compound, space group, system, expt., method, remark, result
V4AuAsO2, P-6m2, on the lattice of Ti4AuAsO2, -, r²SCAN, -, ⟨dNN⟩ 2.239 Å; average distance from the V site to its 3 nearest neighbors 2.060 Å
In3S4, Cmmm, -1% [010] uniaxial strain, -, r²SCAN, doubtful, strain energy 0.703 meV per atom
Hf2TaS5Te, P3m1, -, -, vdW-DF3-opt1, -, ΔEf -1.37 eV per atom
LaCu2BiO2Se2, Cmm2, on the lattice of LaCu2BiO2Te2, -, HSE06, -, calculated lowest direct band-gap energy E_dir 1.189 eV; 50th-percentile optical transition energy 4.858 eV
TaV7, I4/mmm, +3% shear strain between [001] and [100], -, r²SCAN, -, ⟨dNN⟩ 2.564 Å; shortest V–neighbor distance in the first coordination shell 2.538 Å; distance from V to its farthest first-shell neighbor 3.165 Å
CaGeAs2O8, C2/m, -, -, PBEsol, -, frequency of the lowest Γ-point optical mode (negative values denote imaginary frequencies) -31.00 cm^-1; average high-frequency dielectric constant 3.523; directionally averaged long-wavelength refractive index 1.877
Ga5BP4Sb2, P3m1, -, -, r²SCAN, -, ΔEf -0.12 eV per atom
LiTaO3, R-3c, -, -, mBEEF, doubtful, harmonic mean of the directional hole effective masses 0.811 m_0
Cd2Hg2SeTe3, P3m1, -, -, r²SCAN, -, "elastic tensor component C44 11.17 GPa; Poisson's ratio (Voigt–Reuss–Hill average) 0.359; isotropic aggregate VP 2.981 km s⁻¹; speed of sound (shear waves, polycrystal) 1.397 km s⁻¹; elastic-constant Debye temperature TD 144.6 K"
Ag3Cu3Ga2, Pmmm, -, -, optB86b-vdW, doubtful: it includes the strain energy of another functional's geometry, ΔEf 0.01 eV per atom
face-centered cubic Ar, -, -, band gap 14.15 eV (fcc), PBE0-1/3, -, calculated band gap 11.75 eV
BiAsO4, I41/amd, -, BiAsO4 (P21/c): volume 13.35 Å³/atom (diffraction), HSE06, -, mean atomic volume 14.3 A^3/atom